First-principles data

Crystal; Symmetry; System; Functional; Remark; Result; experiment
hexagonal Hf2S (dihafnium sulfide); P63/mmc; +0.75% shear strain between [0001] and [11-20]; DFT (r2SCAN); -; "density of states within about 0.2 eV of the Fermi level 0.423 states/eV per atom; energy relative to the unstrained cell 0.362 meV/atom; shear stress 0.794 GPa"; -
rock-salt BaO; Fm-3m; +4.5% shear strain between [001] and [110]; DFT-PBEsol; doubtful; hole mass (harmonic mean over directions) 0.976 m_e; -
CsMnCl3; Pm-3m; -3% biaxial strain in the (001) plane; DFT (LDA); -; theoretical band gap 2.0 eV; -
Ba2Ca2As2O; I4/mmm; -; DFT (r2SCAN); -; hole mass (harmonic mean over directions) 0.300 m_e; -
trigonal Fe3Co2; P-3m1; -4.5% biaxial strain in the (0001) plane; DFT-PBEsol; -; strain normal to the (0001) plane 4.553 %; -
Co2Pd2Ni3; R3m; -; EAM (force field); -; volume 12 Å³ per atom; -
rhombohedral Al7Sb5As2; R3m; -2% biaxial strain in the (0001) plane; DFT-PBEsol; doubtful; electron effective mass 0.16 electron masses; -
Ca4Sn2S3O5; Pm; -1% biaxial strain in the (001) plane; hybrid DFT (HSE06); -; "longest distance from Ca to its first shell of neighbours 2.752 Å; strain normal to the (001) plane 0.788 %"; -
trigonal Rb3BiAs6Se12; P-3; -; r2SCANh; -; theoretical band gap 2.3 eV; -
orthorhombic CaZn; Cmcm; +2.4% shear strain between [100] and [010]; DFT (LDA); doubtful; mean Fermi velocity 4.213 10⁵ m/s; -
monoclinic BaScAuSe3; P21/m; -; DFT (r2SCAN); -; "lattice constant a 8.316 Å; lattice constant b 4.117 Å; lattice constant c 9.488 Å; density 6.589 g/cm³; mean distance to the nearest neighbour 2.762 Å; β of the conventional cell 107.0 °"; -
Sc3InN4; C2/c; -1.5% biaxial strain in the (001) plane; MACE-MPA-0 (machine-learned potential); -; "energy relative to the unstrained cell 7.234 meV/atom; mean in-plane stress, positive in tension -6.774 GPa"; -
hexagonal TaCo3; P63/mmc; -; DFT (r2SCAN); -; volume 12 Å³ per atom; TaCo3 (Pm-3m): volume = 12.36 Å³/atom (diffraction)
tetragonal Au2GaAsSe4; I-4; -; PET-OMat-S (machine-learned potential); -; volume 27 Å³ per atom; -
BaCrS2; P4/nmm; spins up-up-down-down; DFT-PBEsol; -; mean distance to the nearest neighbour 2.539 Å; -
monoclinic Ti2TaMoGeSi; Pm; +1.2% shear strain between [001] and [010]; vdW-DF-cx; -; density of states within about 0.4 eV of the Fermi level 0.703 states/eV per atom; -